r²SCAN run on NiZnVO4 (Cmcm) finished: maximum spin magnetic moment on a single atom = 1.580 Bohr magnetons
r²SCAN run on Mn2SnS4 (Cmmm), biaxial ε_∥ = +2.4%, (001) plane finished: maximum spin magnetic moment on a single atom = 4.330 Bohr magnetons
GGA-PBEsol run on lead iron tantalate (Fm-3m) (remark: doubtful: the run may have ended in a false, metastable or unconverged electronic or spin state) finished: maximum spin magnetic moment on a single atom = 0.889 Bohr magnetons [measured: Pb2FeTaO6 (alloy, R3m): ordered moment = 3.08 μB (for Fe, 10 K, neutron powder diffraction)]
r²SCAN run on NaCoMnO4 (Pmmn) finished: maximum spin magnetic moment on a single atom = 2.920 Bohr magnetons
PBE+U run on Sr4MnTaO8 (Cmmm) finished: maximum spin magnetic moment on a single atom = 3.850 Bohr magnetons
r²SCAN run on cubic CaVO3 (Pm-3m), at 9 GPa (remark: doubtful) finished: maximum spin magnetic moment on a single atom = 0.647 Bohr magnetons
r²SCAN run on Hg2Cr3O8 (P4bm) finished: maximum spin magnetic moment on a single atom = 1.240 Bohr magnetons
HSE run on WVS2Se2 (P3m1), with the lattice vectors of WMoS2Se2 finished: maximum spin magnetic moment on a single atom = 1.034 Bohr magnetons
r2SCAN+D3(BJ) run on copper diselenite (C2/c) (remark: not the ground state) finished: maximum spin magnetic moment on a single atom = 0.648 Bohr magnetons [measured: ordered moment = 0.52 μB (for Cu, at 6 K, by neutron diffraction, on a single crystal)]
r²SCAN run on HfCrO4 (P21/c) finished: maximum spin magnetic moment on a single atom = 2.090 Bohr magnetons
HSEsol run on TaV3O8 (Amm2), under uniaxial strain of +1% in the [010] direction finished: maximum spin magnetic moment on a single atom = 1.655 Bohr magnetons
GGA-PBEsol run on EuAg3Hg2 (Cmmm) finished: maximum spin magnetic moment on a single atom = 6.598 Bohr magnetons
PBE+U run on cubic double perovskite strontium chromium rhenium oxide finished: maximum spin magnetic moment on a single atom = 2.730 Bohr magnetons
TPSS run on ilmenite-type MnSnO3 (R-3) finished: maximum spin magnetic moment on a single atom = 4.424 Bohr magnetons
GGA-PBE run on nickel sulfate (Cmcm) finished: maximum spin magnetic moment on a single atom = 1.611 Bohr magnetons [measured: ordered moment = 2.1 μB (CrVO4 type, for Ni, neutron diffraction)]
LDA run on LaBiFe2O6 (R3) finished: maximum spin magnetic moment on a single atom = 3.859 Bohr magnetons
HSE run on CuAlCr4S8 (F-43m) finished: maximum spin magnetic moment on a single atom = 3.121 Bohr magnetons [measured: ordered moment = 2.2 μB (for Cr, 2 K, powder neutron diffraction)]
PBE+U run on SrMnF5 (P212121) finished: maximum spin magnetic moment on a single atom = 3.830 Bohr magnetons
GGA-PBEsol run on HfV3O8 (P-4m2) finished: maximum spin magnetic moment on a single atom = 1.052 Bohr magnetons
GGA-PBE run on ZrTi6Co3Pt18 (P-3m1) finished: maximum spin magnetic moment on a single atom = 1.000 Bohr magnetons
revPBE run on NaCrSe2 (R-3m) finished: maximum spin magnetic moment on a single atom = 3.059 Bohr magnetons [measured: ordered moment = 2.3 μB (for Cr, neutron diffraction)]
PBE+U run on Na2ScFeF7 (Imma) finished: maximum spin magnetic moment on a single atom = 3.780 Bohr magnetons
LDA run on CuCrS2 (R3m), -2% biaxial strain in the (0001) plane finished: maximum spin magnetic moment on a single atom = 2.692 Bohr magnetons [measured: unstrained CuCrS2 (R3m): ordered moment = 2.37 μB (for Cr, by neutron diffraction)]
GGA-PBEsol run on AsNi2SbO6 (R3m), on the lattice of AsMn2SbO6 finished: maximum spin magnetic moment on a single atom = 1.365 Bohr magnetons